Computed values

GGA-PBEsol run on BiSb3Nb4O16 in P1 (remark: doubtful: the cell isn't fully relaxed) finished: compression modulus = 73 GPa
DFT-LDA run on AgCu5 in P4/mmm, +0.75% [110] uniaxial strain finished: cell volume per atom = 11.9 Å³ per atom
HSE run on Ag3AuS2 in R-3m finished: theoretical bandgap = 2.69 eV
GGA-PBEsol run on Nb4ZnGaC2 in P-6m2 (remark: without LO-TO splitting) finished: highest phonon wavenumber at q = 0 (without LO–TO splitting) = 666 cm^-1
r²SCAN run on SbAsN6 in R3 (remark: doubtful) finished: average electronic part of the relative permittivity = 8.872, orientationally averaged refractive index in the long-wavelength limit = 2.978
BEEF-vdW run on Sr2PtH4 in I4/mmm finished: c13 = 19.46 GPa, c33 = 78.50 GPa, c44 = 14.67 GPa, Hill-averaged Poisson ratio = 0.264, longitudinal sound speed in the polycrystalline material = 3.391 km/s, transverse sound velocity v_t of the polycrystalline aggregate = 1.921 km/s
PET-OMat-S (machine-learned potential) run on MgCd3O4 in Cmmm finished: cell volume per atom = 12.7 Å³ per atom
GGA-PBEsol run on TaMoRu3Rh3 in P-6m2 finished: cell volume per atom = 14.0 Å³ per atom
GGA-PBEsol run on BaNiSO in Cmcm finished: volumetric mass density = 5.717 g/cc, average nearest-neighbour interatomic distance = 2.199 angstrom, unit-cell edge length a = 3.881 angstrom, cell parameter along the b axis = 12.16 angstrom, c lattice constant = 6.010 angstrom, average Ni-site bond length (2 nearest neighbors) = 1.918 angstrom
MACE-MPA-0 (machine-learned potential) run on MnNiCu2 in I-4m2 finished: c44 = 95.97 GPa, Hill-averaged Poisson ratio = 0.308, longitudinal sound speed in the polycrystalline material = 5.285 km/s, transverse sound velocity v_t of the polycrystalline aggregate = 2.784 km/s, elastic Debye temperature θ_D = 402.4 K
PET-OMat-S (machine-learned potential) run on KHBr2 in R-3m, -2.4% [1-100] uniaxial strain finished: softest optical mode frequency at q = 0 (negative if unstable) = 50.91 cm^-1
PET-OMat-S (machine-learned potential) run on HfV5 in Cmmm finished: isotropic shear modulus μ (Hill approximation) = 24.77 GPa, Hill Young's modulus E_H = 70.21 GPa, Hill-averaged Poisson ratio = 0.417, longitudinal sound speed in the polycrystalline material = 4.665 km/s, transverse sound velocity v_t of the polycrystalline aggregate = 1.756 km/s, elastic Debye temperature θ_D = 241.0 K
GGA-PBEsol run on SrAg2Se2 in P-3m1 finished: compression modulus = 57 GPa
r²SCAN run on AcInSe2 in P21/m finished: volumetric mass density = 7.147 g/cc, average nearest-neighbour interatomic distance = 2.913 angstrom, unit-cell edge length a = 6.246 angstrom, cell parameter along the b axis = 4.621 angstrom, c lattice constant = 8.561 angstrom, β angle of the conventional unit cell = 110.0 °
optPBE-vdW run on HfZrSe3Te in P3m1, biaxially strained by -1% in the (0001) plane finished: D(E) averaged from about 0.2 eV below to about 0.2 eV above E_F = 0.200 states/eV per atom, strain energy = 2.047 meV atom⁻¹, avg. in-plane stress (+ = tension) = -1.067 GPa
GGA-PBEsol run on RhIn2 in Cmc21 finished: compression modulus = 95 GPa
HSE run on VSb2 (vanadium diantimonide) in I4/mcm, biaxially strained by -1% in the (110) plane finished: cell volume per atom = 19.2 Å³ per atom; vs measured: unstrained VSb2 (I4/mcm): volume = 20.18 Å³/atom (293 K, diffraction)
PET-OMat-S (machine-learned potential) run on Sc2LaNi in P4mm (remark: without LO-TO splitting) finished: highest phonon wavenumber at q = 0 (without LO–TO splitting) = 195 cm^-1
GGA-PBEsol run on Ag2SiSe3 in Cmc21 finished: cell volume per atom = 23.9 Å³ per atom
HSE run on In2GaBAs4 in Pmm2 finished: theoretical bandgap = 0.59 eV
GGA-PBEsol run on LaMnCo2 in R-3m finished: longitudinal sound speed in the polycrystalline material = 4.376 km/s, transverse sound velocity v_t of the polycrystalline aggregate = 2.178 km/s, elastic Debye temperature θ_D = 282.9 K
PET-OMat-S (machine-learned potential) run on ordered Si0.5Sn0.5 in P3m1 finished: softest optical mode frequency at q = 0 (negative if unstable) = 40.64 cm^-1
r²SCAN run on ordered BaS0.25Se0.75 in R-3m finished: theoretical bandgap = 2.40 eV
GGA-PBEsol run on AlGa2NAs2 in Imm2, under uniaxial strain of +2.25% in the [100] direction, other dimensions fixed finished: strain energy = 5.108 meV atom⁻¹, uniaxial stress (tension positive) = 3.998 GPa